According to LC-ωPBE, full-Heusler TaFe2Al in Fm-3m (at 16 GPa) has a calculated band-gap energy of 6.42 eV.

At the DD-PBE0 level, ScGaAlN3 in I4mm shows a calculated band-gap energy of 1.54 eV.

At the HSE06 level, LuCoH6 in R-3m (+2.25% biaxial strain in the (0001) plane, other dimensions held) shows a calculated band-gap energy of 2.33 eV.

According to HSE06, Ca4Sc2Ga4O13 in I-42m has a calculated band-gap energy of 4.92 eV.

According to optB88-vdW, CuAg2Al in I4/mmm has a calculated band-gap energy of 0.00 eV.

According to TASK, Au3VSe4 in P-43m ((110) plane strained biaxially by +1.5%) has a calculated band-gap energy of 0.62 eV.

According to optB86b-vdW, TaTi3CN3 in P3m1 (using the TaW3CN3 cell parameters) has a calculated band-gap energy of 0.00 eV.

At the GW (G₀W₀@r²SCAN) level, CuC2N3 in Cmcm shows a calculated band-gap energy of 3.40 eV.

According to MVS, NaScGeBr3Cl3 in P1 has a calculated band-gap energy of 3.05 eV.

According to B3PW91, PbFCl-type LaSeF has a calculated band-gap energy of 2.42 eV. In the lab, LaSeF (P4/nmm) shows a band gap of 2.3 eV (powder, diffuse reflectance).

At the HSE06 level, YAl2 in P6/mmm ((0001) plane strained biaxially by -2%) shows a calculated band-gap energy of 0.00 eV. In the lab, unstrained YAl2 (Fd-3m) shows a band gap of 0 eV (a metal, no gap).

At the GGA-PBEsol level, ordered In0.8Ga0.2N in C2/m (using the Sc4GaN5 cell parameters) shows a calculated band-gap energy of 0.91 eV. Experimentally, In0.8Ga0.2N (alloy, P63mc) has a band gap of 0.98 eV (film, 10 K, photoluminescence).